{"compound": "hafnium indium sulfide Hf6In2S", "space_group": "Fm-3m", "method": "r2SCAN", "lattice constant a [Å]": 9.179}
{"compound": "sulphotsumoite (Bi3Te2S)", "method": "r2SCAN+D3(BJ)", "lattice constant a [Å]": 4.321, "unit-cell edge length c [Å]": 23.88, "experimental value": "a = 4.316, c = 23.43 Å (X-ray diffraction)"}
{"compound": "molybdenum chromium nitride Mo5Cr3N8", "space_group": "P3m1", "system": "S_N (site 7 of 8), 4.17% S", "method": "r2SCAN", "lattice constant a [Å]": 2.826, "unit-cell edge length c [Å]": 21.97, "average distance from the dopant site to its 6 nearest neighbors [Å]": 2.315, "change in average atomic volume [%]": 2.181}
{"compound": "scandium hafnium nitride Sc5Hf3N8", "space_group": "R-3m", "method": "r2SCAN", "lattice constant a [Å]": 6.370, "unit-cell edge length c [Å]": 15.61}
{"compound": "Ru2PtAl3 intermetallic", "space_group": "P4/mmm", "method": "r2SCAN", "lattice constant a [Å]": 3.019, "unit-cell edge length c [Å]": 8.914, "D_calc [g/cm3]": 9.772, "average nearest-neighbor distance [Å]": 2.566, "shortest interatomic distance d_min [Å]": 2.529}
{"compound": "MnFe6Ga intermetallic", "space_group": "P-6m2", "method": "PBEsol", "remark": "doubtful", "lattice constant a [Å]": 4.989, "unit-cell edge length c [Å]": 4.004}
{"compound": "VPdNi4 intermetallic", "space_group": "F-43m", "system": "Au_Pd, 1 in 4", "method": "PBEsol", "lattice constant a [Å]": 6.521, "average distance from the dopant site to its 16 nearest neighbors [Å]": 2.752, "change in average atomic volume [%]": 0.684}
{"compound": "scandium indium aluminum nitride ScInAlN3", "space_group": "P3m1", "system": "Zn_In (site 1 of 2), 1 in 6", "method": "r2SCAN", "lattice constant a [Å]": 3.364, "unit-cell edge length c [Å]": 16.23, "average distance from the dopant site to its 4 nearest neighbors [Å]": 2.008, "change in average atomic volume [%]": -1.602}
{"compound": "Sn2Ge2S3Se5", "space_group": "P3m1", "method": "r2SCAN+D3(BJ)", "lattice constant a [Å]": 3.649, "unit-cell edge length c [Å]": 24.25}
{"compound": "Mg4STe3", "space_group": "Pmn21", "system": "Se_S, 1 in 4", "method": "r2SCAN", "lattice constant a [Å]": 8.895, "length of lattice vector b [Å]": 7.700, "unit-cell edge length c [Å]": 7.221, "average distance from the dopant site to its 4 nearest neighbors [Å]": 2.580, "change in average atomic volume [%]": 0.908}
{"compound": "Au2In3Sn intermetallic", "space_group": "P-4m2", "method": "r2SCAN", "lattice constant a [Å]": 4.691, "unit-cell edge length c [Å]": 6.561}
{"compound": "Ni3In intermetallic", "space_group": "P63/mmc", "method": "r2SCAN", "lattice constant a [Å]": 5.290, "unit-cell edge length c [Å]": 4.180, "experimental value": "a = 5.32, c = 4.24 Å (Ni3Sn type)"}